Q: What does r2SCAN meta-GGA give for the point defect As$_{\mathrm{Al}}^{0}$ in tetragonal ordered AlP$_{0.5}$As$_{0.5}$ [No. 115] (32-atom supercell, elemental reference states) (remark: doubtful: it includes the strain energy of another functional's geometry)?
A: The formation enthalpy is 2.80 eV.

Task: estimate the PET-OMAD-S (machine-learned potential) result for the orthorhombic NbMo$_{5}$ (010) surface [No. 65] (t$_{film}$ = 4.5 Å).
Answer: specific surface energy 2.75 J m⁻²

Q: What does DFT (PBE) give for the point defect Zr$_{\mathrm{Hf}}^{0}$ (site 2 of 2) in tetragonal ordered Hf$_{0.75}$Zr$_{0.25}$O$_{2}$ [No. 121] (24-atom supercell, elemental reference states) (remark: doubtful: it includes the strain energy of another functional's geometry)?
A: The formation enthalpy is 0.27 eV.

Task: estimate the DFT (PBE) result for the point defect P$_{\mathrm{C}}$ in orthorhombic Nb$_{3}$AlCN$_{3}$ [No. 25] (1 in every 4 substituted).
Answer: substitutional energy 1.46 eV

Task: estimate the PET-MAD-S 1.6 (machine-learned potential) result for the point defect Sn$_{\mathrm{Ti}}$ in tetragonal ZrTi$_{2}$N$_{3}$ [No. 139] (1 in every 10 substituted).
Answer: substitutional energy 5.75 eV

Q: What does rev-vdW-DF2 give for a neutral Sb interstitial in GeSb2S2Te2 [R3m] (28-atom cell)?
A: The displacement d$_{max}$ of the most displaced host atom is 1.734 Å.

Task: estimate the DFT (PBEsol) result for the rhombohedral AgAl$_{4}$ (10$\bar{1}$1) surface [No. 166] (t$_{film}$ = 5.0 Å) (remark: doubtful).
Answer: average DOS within approximately ±0.2 eV of the Fermi level 0.464 states/eV per atom

As measured, GaAl3O6 (alloy, R-3c) has a band gap of 7.88 eV (film, XPS energy-loss onset).
Q: What does DFT (PBEsol) give for a neutral Ga interstitial in GaAl3O6 [Pm] (30-atom cell) (remark: doubtful: the moment doesn't fit the electron count, so bands are partly filled on this k-mesh)?
A: The calculated largest gap near E$_{F}$ is 1.160 eV and the calculated energy separation between the highest filled and lowest empty states is 0.000 eV.

Task: estimate the RPBE result for the point defect O$_{\mathrm{i}}^{0}$ in hexagonal ordered Ta$_{0.5}$Nb$_{0.5}$N [No. 187] (36-atom supercell, elemental reference states) (remark: doubtful: it includes the strain energy of another functional's geometry).
Answer: formation enthalpy 1.97 eV

Q: What does vdW-DF2 give for the orthorhombic BaSrCuO$_{3}$ (100) surface [No. 59] (t$_{film}$ = 3.7 Å) (remark: doubtful: it includes the strain energy of another functional's geometry)?
A: The specific surface energy is 0.99 J m⁻².

When GeS (Pnma) is measured, the formation enthalpy is -69 kJ/mol (298 K).
Task: estimate the MACE-MPA-0 (machine-learned potential) result for orthorhombic GeS (remark: doubtful: it includes the strain energy of another functional's geometry).
Answer: heat of formation -0.26 eV atom⁻¹

Task: estimate the DFT (PBE) result for Hg4Cd4Se4Te3S [Imm2].
Answer: heat of formation -0.35 eV atom⁻¹

Q: What does DFT (PBEsol) give for trigonal Ga$_{3}$AsSb$_{2}$ [No. 156]?
A: The heat of formation is -0.17 eV atom⁻¹.

Q: What does DFT (PBEsol) give for the point defect V$_{\mathrm{As}}^{0}$ in tetragonal Ta$_{5}$As$_{4}$ [No. 87] (in the arsenic-rich limit, using a cell of 27 atoms)?
A: The formation enthalpy is 3.50 eV.

Task: estimate the DFT (PBE) result for the hexagonal WSiC$_{2}$ (10$\bar{1}$0) surface [No. 186] (t$_{film}$ = 5.4 Å) (remark: doubtful).
Answer: average DOS within approximately ±0.2 eV of the Fermi level 0.239 states/eV per atom

Q: What does WC give for the point defect V$_{\mathrm{Li}}^{0}$ (site 3 of 3) in monoclinic Li$_{2}$MnO$_{3}$ (36-atom supercell, elemental reference states) (remark: doubtful: it includes the strain energy of another functional's geometry)?
A: The formation enthalpy is 4.39 eV.

Q: What does GW (G0W0 from PBE) give for cubic NaH [No. 225]?
A: The calculated electronic band gap is 6.12 eV.

Q: What does DFT (PBEsol) give for the tetragonal Ti$_{2}$SnN$_{3}$Br (110) surface [No. 123] (t$_{film}$ = 6.5 Å)?
A: The average DOS within approximately ±0.2 eV of the Fermi level is 0.304 states/eV per atom.

Task: estimate the PET-OMat-S (machine-learned potential) result for a neutral Al-on-Au antisite in AuAlO2 [R-3m] (28-atom cell, from the pure elements).
Answer: formation enthalpy -1.75 eV

Q: What does LDA+SOC give for the face-centered cubic Pd (001) surface (t$_{film}$ = 3.9 Å)?
A: The average DOS within approximately ±0.2 eV of the Fermi level is 1.984 states/eV per atom.

Task: estimate the PET-OMAD-S+D3(BJ) (machine-learned potential) result for monoclinic ordered InSe$_{0.875}$S$_{0.125}$ [No. 6].
Answer: heat of formation -0.45 eV atom⁻¹

Q: What does r2SCAN meta-GGA give for a neutral I vacancy in LiIO3 [P3] (30-atom cell)?
A: The average outward displacement of the defect's nearest neighbors is 0.576 Å and the displacement d$_{max}$ of the most displaced host atom is 1.668 Å.

Task: estimate the DFT-LDA result for a vanadium-on-hafnium substitution in a sheet of HfSTe (doped with 8.33% vanadium, biaxially strained in-plane by +2%) (remark: doubtful: the moment doesn't fit the electron count, so bands are partly filled on this k-mesh).
Answer: M$_{tot}$ per cell 2 μ_B and largest single-site spin moment (m$_{max}$) 2.072 μ_B

Task: estimate the DFT (PBE) result for hexagonal HfMg [No. 187].
Answer: volume per atom 21.9 Å³ per atom

Experimentally, bulk BiSbSe2Te (alloy, R-3m) has a band gap of 0.16 eV (300 K, onset of infrared transmittance).
Q: What does HSE06 hybrid DFT give for a two-dimensional crystal of rhombohedral BiSbSe$_{2}$Te [No. 160] (1-layer slab)?
A: The calculated E$_{g}$^dir is 1.739 eV.

Task: estimate the DFT (PBE) result for CsNaF3 [Pm-3m].
Answer: heat of formation -2.10 eV atom⁻¹

Q: What does DFT (PBEsol) give for the point defect In$_{\mathrm{Al}}$ in CsCl-type RuAl (1 in every 16 substituted)?
A: The average DOS within approximately ±0.4 eV of the Fermi level is 0.743 states/eV per atom.

Task: estimate the PBE0@PBE result for a two-dimensional crystal of rhombohedral ordered In$_{0.5}$Ga$_{0.5}$S [No. 160] (3-layer stack) (remark: doubtful).
Answer: E$_{vac}$ − E$_{CBM}$ 3.66 eV

Q: What does DFT (PBEsol) give for the trigonal Te (10$\bar{1}$1) surface (t$_{film}$ = 12.8 Å)?
A: The specific surface energy is 0.28 J m⁻².

Task: estimate the PET-OMAD-S (machine-learned potential) result for In substituting for Cd (site 1 of 2) in Cd2TiSnO6 [R3] (1 in 8).
Answer: substitutional energy -0.65 eV

Task: estimate the LAK result for the orthorhombic PbCaO$_{2}$ (100) surface [No. 51] (t$_{film}$ = 4.9 Å) (remark: doubtful: it includes the strain energy of another functional's geometry).
Answer: specific surface energy 0.38 J m⁻²

Task: estimate the DFT (PBEsol) result for the point defect Co$_{\mathrm{Ag}}$ (next to 3 F and 2 N) in monoclinic Ag$_{2}$Nb$_{2}$N$_{3}$F$_{3}$ [No. 5] (Co doping level: 12.5%).
Answer: M$_{tot}$ per cell 2 μ_B and largest single-site spin moment (m$_{max}$) 1.832 μ_B